At the MS2 level, TiAl2 (P2/m) shows an electronic DOS in a window of about ±0.2 eV centered on the Fermi energy of 0.506 states/eV per atom.
At the r²SCAN level, TiHfMoSi6 (P2) shows a bulk resistivity at room temperature of 18.4 micro-ohm cm.
At the HSEsol level, Cu1 Ga5 Y1 (No. 123) shows a mean atomic volume of 17.4 A^3/atom.
According to LDA, Co2 Cu1 Ti2 (No. 71) has an electronic DOS in a window of about ±0.2 eV centered on the Fermi energy of 1.066 states/eV per atom.
At the r2SCAN+rVV10 level, Pb4 S1 Sn1 Te4 (No. 166) ((10-10)-plane biaxial strain: +2%, cell clamped out of plane) shows an energy difference ΔE with respect to the unstrained lattice of 8.522 meV/atom and a half-trace of the in-plane stress tensor (compression negative) of 2.036 GPa.
At the HSE06 level, SrSnTe2 (Cm) shows an average nearest-neighbor distance at the 6-coordinate Te site of 3.310 Å.
At the PBEsol level, KAgO2 (C2/c) (+1% biaxial strain in the (001) plane) shows a mean atomic volume of 19.9 A^3/atom.
According to HSE06+D3, SiH3Br (Cmc21) (at 3 GPa) has a unit-cell parameter a of 6.635 Å, a b of 5.323 Å, a c lattice constant of 8.126 Å, a density of 2.569 g cm⁻³, a mean nearest-neighbor separation of 1.621 Å and a smallest first-neighbour distance of bromine of 2.239 Å.
According to BEEF-vdW, SrGaSb (P3m1) has a C13 of 23.92 GPa, a C33 of 42.16 GPa, a C44 of 24.47 GPa, a Poisson's ratio (Voigt–Reuss–Hill average) of 0.285, a longitudinal sound velocity v_l (polycrystalline) of 3.290 km s⁻¹ and a S-wave velocity of the polycrystalline material of 1.803 km s⁻¹.
Experiment gives unstrained BaSiN2 (Cmce) a volume of 15.09 Å³/atom (150 K, diffraction). According to HSE06, BaSiN2 (I-42d) (+1.6% biaxial strain in the (110) plane) has a mean atomic volume of 14.5 A^3/atom.
According to PET-OMat-S (machine-learned potential), Ba1 Bi2 Hf1 (No. 166) has a bulk modulus B of 44 GPa.
According to PBEsol, Pb3 S1 Se1 Te1 (No. 63) has a mean atomic volume of 29.3 A^3/atom.